Calculated properties

Calculations on BaSr2O3 (P-3m1) (P-3m1 order with 17% unlike pairs) with rigid-ion Morse (force field) yield a volume of 18.2 Å³/atom.

Experiment gives NiSi2 (Fm-3m) a formation enthalpy of -0.325 eV/atom (298 K). With MACE-MPA-0 (machine-learned potential), we obtain for NiSi2 (Fm-3m) a heat of formation of -0.35 eV/atom.

With DFT (PBEsol), we obtain for MgZnSc4O8 (F-43m) (-1.2% uniaxial strain along [001]) an average electron effective mass of 0.56 m_0.

Calculations on PdAg3 (Pnnm) with DFT (PBE) yield a heat of formation of -0.04 eV/atom.

Measurements on unstrained BaTiO3 (R3m) find a volume of 12.85 Å³/atom (diffraction). With DFT (PBEsol), we obtain for rhombohedral barium titanate (R3m) (+1.5% biaxial strain in the (0001) plane) a volume of 13.2 Å³/atom.

With MACE-MPA-0 (machine-learned potential), we obtain for hafnium silicate (F-43m) a lowest optical phonon frequency at Γ (imaginary shown as negative) of 31.48 1/cm.

With DFT (PBEsol), we obtain for a two-dimensional crystal of SnBi2Te4 a CBM depth below vacuum of 4.38 eV.

With DFT (PBE), we obtain for Na2Bi2S3Te (Cm) (+1.6% uniaxial strain along [100], other dimensions held) an average electron effective mass of 0.21 m_0.

With DFT (PBEsol), we obtain for ordered In0.5Ga0.5Sb (P3m1) (-3% biaxial strain in the (10-10) plane) a volume of 30.4 Å³/atom.

With DFT (PBEsol), we obtain for YGa2Al3N6 (P3m1) an average electron effective mass of 0.23 m_0.

Experimentally, unstrained Ge2Sb2Te5 (HCP, P-3m1) has a = 4.22, c = 17.17 Å. Experimentally, unstrained Ge2Sb2Te5 (trigonal, P-3m1) has a density of 6.441 g/cm³ (X-ray density). Calculations on hexagonal GST (-1% biaxial strain in the (0001) plane) with rev-vdW-DF2 yield a lattice parameter along the a axis of 4.226 Å, a cell parameter along the c axis of 17.33 Å, a density of 6.360 g/cc, an avg. NN distance rNN of 2.981 Å, a minimum first-shell distance around Sb of 2.995 Å and a maximum first-shell Sb–neighbour separation r_max of 3.186 Å.

With DFT-LDA, we obtain for HfPtSe2Te2 (P2/m) a DOS within ~0.2 eV of EF of 0.239 states/eV per atom.

With DFT (PBEsol), we obtain for Si2CGe (P3m1) (+1% biaxial strain in the (0001) plane, other dimensions held) a DOS within ~0.4 eV of EF of 0.181 states/eV per atom, a strain-induced change in total energy of 2.145 meV atom⁻¹ and a ⟨σ∥⟩ (tension positive) of 2.421 GPa.

Calculations on a sheet of TiSSe with DFT-LDA yield an E_vac − EF of 5.69 eV.

With DFT (PBEsol), we obtain for TbIn2Ga (Fm-3m) (remark: doubtful) a DOS within ~0.2 eV of EF of 2.018 states/eV per atom, an average vF of 2.225 10⁵ m/s and a spin polarization near the Fermi level of -72.28 %.

Calculations on Co2OS (P-4m2) (spins alternating (110) planes) with PBE+D2 yield a DOS within ~0.4 eV of EF of 1.224 states/eV per atom and a largest local spin magnetic moment μ_spin of 0.002 μB.

Calculations on AlB3N4 (Imm2) (at 4.5 GPa) with PBE+D3(BJ) yield a volume of 9.0 Å³/atom.

Experimentally, unstrained LiNbO3 (R-3) has a volume of 11.26 Å³/atom (diffraction). Calculations on ilmenite-type lithium niobate (-1.2% biaxial strain in the (0001) plane) with r²SCAN+D3(BJ) yield a volume of 10.7 Å³/atom.

With DFT (PBEsol), we obtain for HfCoGa (P-62m) (-4.5% biaxial strain in the (10-10) plane) a volume of 13.9 Å³/atom.

Calculations on ordered Ge0.125Si0.875 (R3m) with HSE06 hybrid DFT yield a computed direct gap Eg,dir of 2.036 eV.

Calculations on ordered TiSe0.5Te1.5 (P3m1) with rev-vdW-DF2 yield a density of 5.928 g/cc, an avg. NN distance rNN of 2.717 Å, a lattice parameter along the a axis of 3.668 Å, a cell parameter along the c axis of 13.40 Å and an average distance from the Ti site to its 6 nearest neighbors of 2.738 Å.

In experiments on LiIO3 (P63), the formation enthalpy is -122.35 kcal/mol, or -1.0611 eV/atom (298 K). Calculations on hexagonal lithium iodate with MACE-MPA-0 (machine-learned potential) yield a heat of formation of -1.17 eV/atom.

Calculations on Pd3Fe (I4/mmm) with MEAM (force field) yield a shear modulus (VRH average) of 45.23 GPa, a modulus of elasticity (Hill average) of 125.0 GPa, an energy relative to the Pm-3m phase of 22.47 meV atom⁻¹, a Poisson's ratio (Voigt–Reuss–Hill average) of 0.381, a longitudinal sound velocity vl (polycrystalline) of 4.643 km/s and an isotropic aggregate VS of 2.034 km/s.

Calculations on La2Ru6SiGe3 (P-6m2) (-3.6% biaxial strain in the (0001) plane) with DFT (PBE) yield a DOS within ~0.4 eV of EF of 0.924 states/eV per atom and a ⟨σ∥⟩ (tension positive) of -9.172 GPa.

With DFT (PBE), we obtain for ordered Zr0.5Ti0.5O2 (Pmn21) (+1% biaxial strain in the (001) plane) (remark: doubtful) a hole effective mass (harmonic mean over directions) of 3.073 m_0.

With SCAN, we obtain for CrAlO2Cl2 (Pmm2) (+3% uniaxial strain along [010]) an average electron effective mass of 1.45 m_0.

Experimentally, YP (Fm-3m) has a band gap of 1.0 eV. With TPSS, we obtain for B1 yttrium phosphide a computed VBM–CBM gap of 0.00 eV.

In the lab, BaBr2 (Pnma) shows a volume of 33.90 Å³/atom (diffraction). Calculations on orthorhombic barium bromide with PET-OMat-S (machine-learned potential) yield a volume of 35.9 Å³/atom.

With DFT (PBEsol), we obtain for LiInSi2O6 (Pmm2) an average electron effective mass of 0.42 m_0.

Calculations on SnMoO5 (Amm2) with DFT-LDA (remark: doubtful) yield a DOS within ~0.2 eV of EF of 0.153 states/eV per atom.

Calculations on PdNiSn2 (Pmc21) (+1.5% uniaxial strain along [010]) with PET-OMat-S (machine-learned potential) yield a volume of 18.5 Å³/atom.

With DFT (PBEsol), we obtain for CoNiCu (Cm) (-3% uniaxial strain along [010]) a maximum first-shell Co–neighbour separation r_max of 2.526 Å and a mean transverse strain ε_trans of 0.963 %.